Computed values

Within r2SCAN, Ga2SbS4 (I4/m, no. 87) is found to have a lattice constant a of 7.410 Å, a lattice constant c of 6.092 Å, a density of 3.867 g/cm³ and a mean distance to the nearest neighbour of 2.363 Å.

Within HSE06, K2Na2SSe (P4mm) is found to have a lattice constant a of 4.661 Å, a lattice constant c of 7.585 Å, a density of 2.370 g/cm³ and a mean distance to the nearest neighbour of 2.975 Å.

Within r2SCAN, V4ZnGeC2 (P-6m2) is found to have a lattice constant a of 2.951 Å, a lattice constant c of 12.53 Å, a density of 6.428 g/cm³ and a mean distance to the nearest neighbour of 2.174 Å.

VAgAl2 (P4/mmm, no. 123) was studied in r2SCAN, where its lattice constant a equals 2.755 Å, its lattice constant c equals 7.976 Å, its density equals 5.835 g/cm³ and its mean distance to the nearest neighbour equals 2.714 Å.

Within r2SCAN, MoSi4C5 (P3m1, no. 156) is found to have a lattice constant a of 3.096 Å, a lattice constant c of 13.10 Å, a density of 4.100 g/cm³ and a mean distance to the nearest neighbour of 1.900 Å.

Ba2HfS4 (I4/mmm, no. 139) (-2.25% isotropic strain within the (001) plane) was studied in r2SCAN, where its lattice constant a equals 4.835 Å, its lattice constant c equals 16.00 Å, its density equals 5.162 g/cm³, its mean distance to the nearest neighbour equals 2.665 Å, its shortest distance from Ba to its first shell of neighbours equals 3.111 Å and its longest distance from Ba to its first shell of neighbours equals 3.432 Å. Experiment gives unstrained Ba2HfS4 (I4/mmm) a = 4.834, c = 15.842 Å (powder X-ray diffraction).

La2AlSi (Pmc21, no. 26) was studied in r2SCAN, where its lattice constant a equals 4.162 Å, its lattice constant b equals 6.147 Å, its lattice constant c equals 8.627 Å, its density equals 5.009 g/cm³ and its mean distance to the nearest neighbour equals 2.906 Å.

Within r2SCAN, FeAs2 (Pnnm) (at 2 GPa) is found to have a lattice constant a of 5.233 Å, a lattice constant b of 5.939 Å, a lattice constant c of 2.855 Å, a density of 7.698 g/cm³, a mean distance to the nearest neighbour of 2.347 Å and a shortest distance from Fe to its first shell of neighbours of 2.347 Å. When FeAs2 (Pnnm) is measured, a = 5.3, b = 5.984, c = 2.882 Å (diffraction, on the paper's own axes). When FeAs2 (loellingite, Pnnm) at ambient pressure is measured, the density is 7.4 g/cm³.

SnGeTe2 (Cm) was studied in PBEsol, where its lattice constant a equals 7.506 Å, its lattice constant b equals 4.301 Å, its lattice constant c equals 7.471 Å, its density equals 6.524 g/cm³, its mean distance to the nearest neighbour equals 2.906 Å and its β of the conventional cell equals 109.5 °.

Within r2SCAN, SrFeCoSi2 (I-4m2, no. 119) (+2.25% isotropic strain within the (001) plane) is found to have a lattice constant a of 4.065 Å, a lattice constant c of 10.37 Å, a density of 5.011 g/cm³, a mean distance to the nearest neighbour of 2.469 Å, a shortest distance from Co to its first shell of neighbours of 2.265 Å and a longest distance from Co to its first shell of neighbours of 2.265 Å.

HfZrMn4 (F-43m) was studied in PBEsol, where its lattice constant a equals 6.905 Å, its density equals 9.874 g/cm³ and its mean distance to the nearest neighbour equals 2.580 Å.

Within r2SCAN+D3(BJ), SrCdAsI (R-3m, no. 166) (-1% isotropic strain within the (0001) plane) is found to have a lattice constant a of 4.463 Å, a lattice constant c of 44.29 Å, a density of 5.240 g/cm³, a mean distance to the nearest neighbour of 2.962 Å, a shortest distance from Cd to its first shell of neighbours of 2.720 Å and a longest distance from Cd to its first shell of neighbours of 2.818 Å.

Within HSE06, Cs2K2Cd4AsP3 (Cm, no. 8) (under 0.5 GPa) is found to have a lattice constant a of 22.82 Å, a lattice constant b of 4.441 Å, a lattice constant c of 7.692 Å, a density of 4.350 g/cm³, a mean distance to the nearest neighbour of 2.931 Å and a shortest distance from Cd to its first shell of neighbours of 2.515 Å.

Within r2SCAN, GeSiC (P3m1, no. 156) (under 6 GPa) is found to have a lattice constant a of 3.294 Å, a lattice constant c of 8.587 Å, a density of 4.640 g/cm³, a mean distance to the nearest neighbour of 1.943 Å, a shortest distance from Ge to its first shell of neighbours of 1.954 Å and a longest distance from Ge to its first shell of neighbours of 2.011 Å.

CuCl3 (C2/m, no. 12) (-2.4% uniaxial deformation along [001]) was studied in r2SCAN+D3(BJ), where its lattice constant a equals 5.957 Å, its lattice constant b equals 10.31 Å, its lattice constant c equals 5.833 Å, its density equals 3.304 g/cm³, its mean distance to the nearest neighbour equals 2.326 Å and its shortest distance from Cu to its first shell of neighbours equals 2.324 Å.

Within r2SCAN, rock-salt magnesium selenide (-1.5% uniaxial deformation along [111]) is found to have a lattice constant a of 5.457 Å, a density of 4.223 g/cm³, a mean distance to the nearest neighbour of 2.728 Å, a shortest distance from Se to its first shell of neighbours of 2.728 Å, a longest distance from Se to its first shell of neighbours of 2.728 Å and a mean transverse strain of 0.321 %. Experiment gives unstrained MgSe (rock salt, Fm-3m) a density of 4.2 g/cm³. Experiment gives unstrained MgSe (rock-salt, Fm-3m) a = 5.45 Å (298 K).

β-silicon carbide (+4.5% isotropic strain within the (111) plane) was studied in r2SCAN, where its lattice constant a equals 4.477 Å, its density equals 2.973 g/cm³, its mean distance to the nearest neighbour equals 1.890 Å, its shortest distance from Si to its first shell of neighbours equals 1.890 Å, its longest distance from Si to its first shell of neighbours equals 1.955 Å and its strain normal to the (111) plane equals -0.756 %. When unstrained SiC (3C, F-43m) is measured, a = 4.359 Å (300 K) and the density is 3.22 g/cm³ (300 K).

silicon ditelluride (Ibam, no. 72) (+1.5% isotropic strain within the (001) plane) was studied in r2SCAN+D3(BJ), where its lattice constant a equals 6.875 Å, its lattice constant b equals 9.698 Å, its lattice constant c equals 6.432 Å, its density equals 4.388 g/cm³, its mean distance to the nearest neighbour equals 2.523 Å and its shortest distance from Si to its first shell of neighbours equals 2.523 Å. Experiment gives unstrained SiTe2 (CdI2 type, P-3m1) a density of 4.39 g/cm³ (pycnometry).

Rh3Sn (Fmmm, no. 69) was studied in r2SCAN, where its lattice constant a equals 5.645 Å, its lattice constant b equals 5.648 Å, its lattice constant c equals 7.580 Å, its density equals 11.75 g/cm³, its mean distance to the nearest neighbour equals 2.752 Å and its mean distance from Sn to its 12 nearest neighbours equals 2.776 Å.

Within r2SCAN, barium carbide (C2/c, no. 15) is found to have a lattice constant a of 7.569 Å, a lattice constant b of 4.781 Å, a density of 3.822 g/cm³, a mean distance to the nearest neighbour of 1.824 Å and a mean distance from Ba to its 8 nearest neighbours of 3.068 Å. In the lab, BaC2 (I4/mmm) shows a density of 3.9 g/cm³ (X-ray density).

Zr2TiIr2In3 (Amm2, no. 38) was studied in r2SCAN, where its lattice constant a equals 3.190 Å, its lattice constant b equals 12.99 Å, its lattice constant c equals 7.462 Å, its density equals 10.30 g/cm³ and its mean distance to the nearest neighbour equals 2.784 Å.

CaWO4 (P2/c) (+1.6% biaxial strain in the (100) plane) was studied in r2SCAN, where its lattice constant a equals 5.098 Å, its lattice constant b equals 5.806 Å, its lattice constant c equals 5.272 Å, its density equals 6.143 g/cm³, its mean distance to the nearest neighbour equals 1.909 Å and its shortest distance from O to its first shell of neighbours equals 1.779 Å. Experiment gives unstrained CaWO4 (I41/a) a density of 6060 kg/m³.

Ta2W3Mo4 (P-3m1, no. 164) was studied in r2SCAN, where its lattice constant a equals 4.492 Å, its lattice constant c equals 8.319 Å, its density equals 14.82 g/cm³ and its mean distance to the nearest neighbour equals 2.728 Å.

cubic BaZrO3 (Pm-3m) was studied in r2SCAN, where its lattice constant a equals 4.205 Å, its density equals 6.176 g/cm³, its mean distance to the nearest neighbour equals 2.277 Å, its shortest distance from O to its first shell of neighbours equals 2.103 Å and its longest distance from O to its first shell of neighbours equals 2.103 Å. When it is measured, a = 4.199 Å (cubic perovskite) and the density is 6.23 g/cm³ (cubic perovskite, theoretical density).

ScIn6GaN8 (P3m1, no. 156) was studied in r2SCAN, where its lattice constant a equals 3.499 Å, its lattice constant c equals 22.52 Å, its density equals 6.370 g/cm³ and its mean distance to the nearest neighbour equals 2.106 Å.

AsSeBr (P63mc, no. 186) was studied in rev-vdW-DF2, where its lattice constant a equals 3.790 Å, its lattice constant c equals 12.55 Å, its density equals 4.971 g/cm³ and its mean distance to the nearest neighbour equals 2.702 Å.

Within r2SCAN, BiSbGeO5 (Cm) (+1.6% uniaxial strain along [001]) is found to have a lattice constant a of 5.397 Å, a lattice constant b of 15.83 Å, a lattice constant c of 5.516 Å, a density of 6.816 g/cm³, a mean distance to the nearest neighbour of 1.903 Å and a shortest distance from Ge to its first shell of neighbours of 1.731 Å.

Within r2SCAN, SrPbHf2O6 (Imm2, no. 44) (+1% uniaxial deformation along [001]) is found to have a lattice constant a of 5.787 Å, a lattice constant b of 8.124 Å, a lattice constant c of 5.898 Å, a density of 8.957 g/cm³, a mean distance to the nearest neighbour of 2.171 Å and a shortest distance from Pb to its first shell of neighbours of 2.583 Å.

Within r2SCAN, SrNiCl6 (R-3m, no. 166) (remark: doubtful) is found to have a lattice constant a of 9.574 Å.

Within r2SCAN, RuAuF6 (R-3, no. 148) (remark: not the ground state) is found to have a lattice constant a of 5.179 Å, a lattice constant c of 14.99 Å, a density of 5.894 g/cm³ and a mean distance to the nearest neighbour of 1.949 Å.

InAl4SbAs4 (Imm2, no. 44) (+0.5% isotropic strain within the (001) plane) was studied in r2SCAN, where its lattice constant a equals 4.165 Å, its lattice constant b equals 4.166 Å, its lattice constant c equals 29.16 Å, its density equals 4.229 g/cm³, its mean distance to the nearest neighbour equals 2.515 Å and its shortest distance from As to its first shell of neighbours equals 2.478 Å.

AuAlS2 (P2/c) (+1.5% uniaxial strain along [001]) was studied in HSE06, where its lattice constant a equals 6.954 Å, its lattice constant b equals 3.535 Å, its lattice constant c equals 6.243 Å, its density equals 6.295 g/cm³, its mean distance to the nearest neighbour equals 2.345 Å and its shortest distance from S to its first shell of neighbours equals 2.334 Å.